WC predicts that calcium pyrotantalate (space group #227) (-4.5% uniaxial strain along [111]) has a volume of 12.6 Å³ per atom. Experimentally, unstrained Ca2Ta2O7 (Fd-3m) has a volume of 12.67 Å³/atom (diffraction).

r²SCAN gives RbKNb2O6 (space group I4mm) a theoretical band gap of 1.98 eV.

GGA-PBEsol predicts that Na₂In₃Cl₅ (space group #12) has a bulk modulus of 18 GPa.

HSE06 gives Bi2SbS (space group R-3m) a density of states within about 0.2 eV of the Fermi level of 0.515 states/eV per atom and a mean Fermi velocity of 9.719 10⁵ m/s.

HSE06 predicts that Ti₂SiC (space group #123) (+1% uniaxial strain along [100]) has a volume of 13.1 Å³ per atom.

r²SCAN gives Ba₂EuCaMg₂ (space group #139) (remark: not the ground state) a density of states within about 0.4 eV of the Fermi level of 1.499 states/eV per atom, a spin polarisation near the Fermi level of 33.98 %, a highest zone-centre vibration of the computed cell of 160.1 cm⁻¹, a largest spin moment on one atom of 7.138 μB and an energy of mixing from Ba3CaMg2 and Eu3CaMg2 in the P4/mmm structure of 15.77 meV/atom.

r2SCAN+SOC gives NbAl (space group #63) a density of states within about 0.2 eV of the Fermi level of 0.298 states/eV per atom and a mean Fermi velocity of 4.933 10⁵ m/s.

GGA-PBEsol gives Cu₂ZnHfS₄ (space group #121) (+1.6% biaxial strain in the (001) plane, other dimensions held) an energy relative to the unstrained cell of 5.543 meV/atom and a mean in-plane stress, positive in tension of 2.790 GPa.

SCAN gives InGa₃Te₁₀ (space group #8) (remark: doubtful: it includes the strain energy of another functional's geometry) an energy of mixing from In2Te5 and Ga2Te5 in the Cc structure of 3.678 meV/atom.

GGA-PBEsol predicts that RhPdO₂ (space group #166) has a volume of 11.8 Å³ per atom.

LDA predicts that K₃RbPd₂H₄ (space group #38) has a theoretical band gap of 0.76 eV.

HSE06 gives LaAlGe (space group I41md) a volume of 23.3 Å³ per atom. Experimentally, LaAlGe (I41md) has a volume of 23.23 Å³/atom (diffraction).